First-principles data

When hexagonal SrSb in P6_3/mmc is calculated with TM, the theoretical E_gap is 0.00 eV. When monoclinic Ag2HgCl2Br2 in C2 is calculated with LAK, the theoretical E_gap is 1.68 eV. When monoclinic CsC2O2 in C2/m (-2.4% [010] uniaxial strain) is calculated with r2SCAN meta-GGA, the mean atomic volume is 18.8 Å^3/atom. We ran GGA-PBEsol on hexagonal FeB2 in P6/mmm and found that its electronic DOS in a window of about ±0.2 eV centered on the Fermi energy is 0.649 states/eV per atom, its avg. Fermi velocity v_F is 3.334 10⁵ m/s, its spin polarisation near the Fermi level is -47.17 % and its maximum site-projected spin moment is 0.621 Bohr magnetons. When NbMo2CrO6 in R3 is calculated with r2SCAN meta-GGA (remark: doubtful), the crystal density is 6.675 g/cm³, the mean distance to the closest neighbouring atom is 2.016 angstrom, the a is 4.871 angstrom, the c lattice constant is 15.72 angstrom and the ⟨d_NN⟩ (Nb site, 6-fold coordination) is 2.145 angstrom. When Ba3SrAsBiO in Imm2 is calculated with GGA-PBEsol, the ΔE_f is -1.56 eV atom⁻¹. In experiments on Sr3SiO (Pnma), the volume is 25.54 Å³/atom (diffraction). We ran GGA-PBEsol on orthorhombic Sr3SiO in Imma and found that its mean atomic volume is 25.0 Å^3/atom. We ran DFT-LDA on rhombohedral B2PSb in R3m (+2% [11-20] uniaxial strain) and found that its mean atomic volume is 14.6 Å^3/atom. We ran PET-OMat-S (machine-learned potential) on hexagonal CaCuSb in P6_3/mmc (remark: without LO-TO splitting) and found that its top zone-centre optical mode is 207 cm-1. When monoclinic InGa3Sb4Se4 in Cm is calculated with DFT-LDA, the m_e* is 0.26 mₑ. We ran r2SCAN meta-GGA on rhombohedral Hg5SSe2Te2 in R3m and found that its ΔE_f is -0.20 eV atom⁻¹. We ran PET-OMat-S (machine-learned potential) on cubic Fe3IrN in Pm-3m and found that its maximum zone-centre phonon frequency ω_max of the modelled cell is 526.2 cm-1. We ran rVV10 on triclinic SiGe3S4Se4 in P1 and found that its ΔE_f is -0.36 eV atom⁻¹. We ran GGA-PBEsol on monoclinic ScIn2Te2S2 in Cm (remark: without LO-TO splitting) and found that its top zone-centre optical mode is 265 cm-1. When NaLiS in P42/mmc is calculated with GGA-PBEsol, the B_0 is 35 GPa. We ran GGA-PBEsol on rhombohedral PdIn in R-3m and found that its B_0 is 137 GPa. When cubic ordered Hf0.75Ti0.25Zn in Im-3m is calculated with SevenNet-l3i5 (machine-learned potential) (remark: doubtful: the cell and its end members may not have kept one structure), the ΔH_mix relative to TiZn (P4/mmm) and HfZn (P4/mmm) is 15.65 meV per atom. When Ba2ScO3F in P4/nmm (-1.6% uniaxial strain along [001]) is calculated with r2SCAN meta-GGA, the theoretical E_gap is 4.08 eV. We ran GGA-PBEsol on monoclinic La4S2TeSeH4 in C2/m and found that its m_e* is 0.36 mₑ. When rhombohedral In2NAs in R3m is calculated with r2SCAN meta-GGA, the mean atomic volume is 21.5 Å^3/atom. When rhombohedral RbK2ScCl6 in R-3 (+1% [11-20] uniaxial strain) is calculated with r2SCAN meta-GGA, the lowest zone-center optical phonon frequency (negative if imaginary) is 58.80 cm-1, the orientationally averaged electronic relative permittivity ε_r,∞ is 2.442 and the orientationally averaged refractive index in the long-wavelength limit is 1.563. When alpha-Sr2CrO4 is calculated with r2SCAN meta-GGA, the lowest zone-center optical phonon frequency (negative if imaginary) is 129.7 cm-1. When rhombohedral LiThNSe in R-3m is calculated with r2SCAN+SOC, the theoretical E_gap is 1.99 eV. When tetragonal LaYV2O8 in I-4 ((100) in-plane biaxial strain of -2%) is calculated with SevenNet-0 (machine-learned potential), the mean atomic volume is 12.8 Å^3/atom. When tetragonal MgCu2Ga in P4/mmm is calculated with vdW-DF-cx, the ΔE_f is -0.08 eV atom⁻¹. We ran PBEsol+DMFT on tetragonal Ag3TiAl4 in P4/mmm (at the lattice parameters of Ag3CoAl4) and found that its maximum long-time d-shell magnetic moment in the paramagnetic phase is 0.117 Bohr magnetons, its max. instantaneous d moment is 1.621 Bohr magnetons and its mass enhancement m*/m is 1.062. When POFCl2 in P21/c (at 8 GPa) is calculated with G0W0+BSE, the E_B of the lowest-lying direct exciton is 2.228 eV, the lowest dipole-allowed exciton energy is 7.464 eV and the n(589 nm) with excitonic effects is 1.744. When trigonal Hf2Ta3NbC6 in P-3m1 is calculated with GGA-PBEsol, the elastic stiffness coefficient c33 is 552.9 GPa, the elastic stiffness coefficient c44 is 252.1 GPa, the ν (Hill average) is 0.213, the longitudinal sound speed in the polycrystalline material is 6.790 km s⁻¹, the aggregate shear-wave velocity V_S is 4.099 km s⁻¹ and the Debye temperature (elastic) is 600.6 K. We ran r2SCAN meta-GGA on monoclinic ZrSnO4 in Pc and found that its ΔE_f is -2.77 eV atom⁻¹. When orthorhombic InS in Pnnm is calculated with r2SCAN meta-GGA, the Voigt–Reuss–Hill shear modulus is 19.86 GPa, the E_VRH is 48.45 GPa, the ν (Hill average) is 0.220, the longitudinal sound speed in the polycrystalline material is 3.356 km s⁻¹, the aggregate shear-wave velocity V_S is 2.012 km s⁻¹ and the Debye temperature (elastic) is 227.1 K. We ran PET-MAD-S 1.6 (machine-learned potential) on Ta4Pd in I4/mmm and found that its B_0 is 172 GPa. When orthorhombic RbAu2PSe4 in I222 is calculated with GGA-PBEsol (remark: doubtful), the orientationally averaged electronic relative permittivity ε_r,∞ is 7.302 and the orientationally averaged refractive index in the long-wavelength limit is 2.702.